Formula & Symmetry & Functional & Average volume per atom [Å3/atom] & experiment \\
\hline
wurtzite InSb & P63mc, No. 186 & PET-OMat-S (machine-learned potential) & 36.5 & InSb (F-43m): volume 34.12 Å³/atom (diffraction) \\